VSc3C4 (No. 71) was studied in r2SCAN, where its density equals 4.17 g/cm³, its energy above competing phases equals 54 meV/atom, its cohesive energy equals 6.46 eV/atom and its states at Fermi level equals 0.33 per eV per atom.
Within Boltzmann equation in r2SCAN, InMg2CuSe4 (No. 82) (temperature: 300) is found to have a mean lattice thermal conductivity in r2SCAN at 300 K of 5.6 W/(m K), a lattice thermal conductivity in its worst direction at 300 K by the Boltzmann equation in r2SCAN of 5.59 W/(m K), a ratio of the best direction's lattice thermal conductivity to the worst's at 300 K by the Boltzmann equation in r2SCAN of 1.03, a mean width of the phonons, as a share of their frequency, at 300 K by the Boltzmann equation in r2SCAN of 1.53 % and a share of the lattice thermal conductivity that is tunnelling between modes at 300 K by the Boltzmann equation in r2SCAN of 1.60 %.
Within r2SCAN, alpha-AlNa3F6 is found to have a volume of 11.5 Å³ per atom. Experimentally, AlNa3F6 (P21/c) has a volume of 11.79 Å³/atom (295 K, diffraction).
Within r2SCAN, PbBPO5 (P3121) is found to have a shear modulus of 50 GPa and a Young's modulus of 128 GPa.